DFT results

Task: estimate the PET-OMAD-S (machine-learned potential) result for chalcopyrite MgSiN2 (I-42d) (+1.2% biaxial strain in the (001) plane).
Answer: strain-induced change in total energy 1.550 meV per atom and half-trace of the in-plane stress tensor (compression negative) 1.857 GPa

Q: What does vdW-DF3-opt1 give for TiWTa₂Se₈ (P-6m2)?
A: The theoretical E_gap is 0.00 eV.

Task: estimate the PBEsol result for URhAl (P-62m).
Answer: average volume per atom 17.9 Å^3/atom
Measurements on it find a volume of 18.79 Å³/atom (diffraction).

Q: What does HSE06 give for PtRh₂Lu₃ (P4/mmm)?
A: The C11 is 92.59 GPa, the C12 is 147.9 GPa, the C13 is 143.8 GPa, the C33 is 102.6 GPa and the C44 is 48.67 GPa.

Q: What does rev-vdW-DF2 give for GaAlIn₂Se₆ (R3m) (-1.5% uniaxial strain along [11-20])?
A: The me* is 0.11 m₀.

Task: estimate the r2SCAN result for Al₈Co₂Ni₂W₃Ru (Fmmm).
Answer: theoretical E_gap 0.00 eV

Q: What does HSE06 give for BaSrYNbO6 (I-4)?
A: The theoretical E_gap is 4.83 eV.

Q: What does HSE06+D3 give for C₂Cl₄N₃P (Cmcm) (at 1 GPa)?
A: The theoretical lowest direct band-gap energy E_dir is 4.853 eV and the direction-averaged hole mass mh (harmonic mean) is 1.584 m₀.

Q: What does PBEsol give for GaCr₂VB₄ (Pmmm) (remark: without LO-TO splitting)?
A: The top zone-centre optical mode is 927 cm⁻¹.

Task: estimate the vdW-DF-cx result for SiGeO₄ (I-4).
Answer: ΔHf -2.19 eV per atom

Task: estimate the r2SCAN result for AlZn₃La (I4mm) (at 8 GPa).
Answer: density of states within about 0.2 eV of the Fermi energy 0.384 states/eV per atom

Task: estimate the PBEsol result for Zr₅HfS₆ (P-62m).
Answer: ΔHf -1.48 eV per atom

Q: What does MACE-MPA-0 (machine-learned potential) give for PdPt₂Co (P4/mmm)?
A: The lowest optical-branch frequency at the BZ center (negative for an imaginary mode) is 78.43 cm⁻¹.

Q: What does LDA give for AuUCsSe₃ (Cmcm)?
A: The theoretical E_gap is 0.00 eV.

Task: estimate the MS-B86bl result for Ge₂Si (P-62m).
Answer: density of states within about 0.2 eV of the Fermi energy 0.431 states/eV per atom

Task: estimate the WC result for Nb₂Ta₂CN (P3m1).
Answer: density of states within about 0.2 eV of the Fermi energy 0.397 states/eV per atom

Task: estimate the HSE06 result for calcite-type GaBO₃.
Answer: theoretical E_gap 6.24 eV

Task: estimate the HSE06+D3 result for C₂₈H₃₀O₂S₂ (P-1) (at 2 GPa).
Answer: theoretical E_gap 1.30 eV

Q: What does r2SCAN give for GaV₃ (P6₃/mmc) (on the lattice of V3Sn)?
A: The mean nearest-neighbour distance is 2.709 Å and the mean bond length between the Ga site and its 12 nearest neighbours is 2.814 Å.

Task: estimate the MACE-MPA-0 (machine-learned potential) result for Sn₄Au₃CuLa₂ (P-4m2).
Answer: lowest optical-branch frequency at the BZ center (negative for an imaginary mode) -42.90 cm⁻¹

Q: What does PET-OMat-S (machine-learned potential) give for Ag₄Ni₃Ir (R3m)?
A: The lowest optical-branch frequency at the BZ center (negative for an imaginary mode) is 31.56 cm⁻¹.

Task: estimate the MACE-MPA-0 (machine-learned potential) result for SnPb₄S₃Se₂ (I4/mmm).
Answer: average volume per atom 28.1 Å^3/atom

Task: estimate the GW (G0W0 from r2SCAN) result for Cd₆S₂Se₃Te (Cm) (+1.6% biaxial strain in the (001) plane).
Answer: theoretical lowest direct band-gap energy E_dir 1.316 eV

Q: What does r2SCAN give for Y3PdAg2 (P4/mmm)?
A: The power reflection coefficient at 589 nm is 46.95 %, the index of refraction at 589 nm is 1.431, the extinction coefficient k at 589 nm is 2.209, the index of refraction at 193 nm is 1.373 and the extinction coefficient k at 193 nm is 2.121.

Q: What does r2SCAN give for CoFeSe₃ (Cmc2₁)?
A: The average volume per atom is 15.8 Å^3/atom.

Task: estimate the r2SCAN result for α-AgSbS₂ (C2/c) (started as Cc).
Answer: ΔHf -0.27 eV per atom
As measured, AgSbS2 (phase not stated) has a formation enthalpy of -103 kJ/mol (298 K, EMF).

Q: What does PET-MAD-S 1.6 (machine-learned potential) give for SnAgSr (P-62m)?
A: The average volume per atom is 27.0 Å^3/atom.

Task: estimate the HSEsol result for Y₃MgLi₂S₆ (C2/m) (+0.75% shear strain between [001] and [010]).
Answer: density of states within about 0.4 eV of the Fermi energy 0.205 states/eV per atom

Task: estimate the rVV10 result for C6H8FNS2 (P41).
Answer: theoretical E_gap 3.27 eV

Q: What does HSE06 give for Bi₂Ag₂CuFr₃ (C2/m) (C2/m order with 67% unlike pairs)?
A: The theoretical E_gap is 1.45 eV.

Q: What does GLLB-SC give for CdBH₅ (C2/c)?
A: The me* is 0.65 m₀.

Task: estimate the r2SCAN result for NpAl3 (Pm-3m) (+4.5% uniaxial strain along [110], other dimensions held) (remark: not the ground state).
Answer: magnetic moment per atom 0.99 μ_B/atom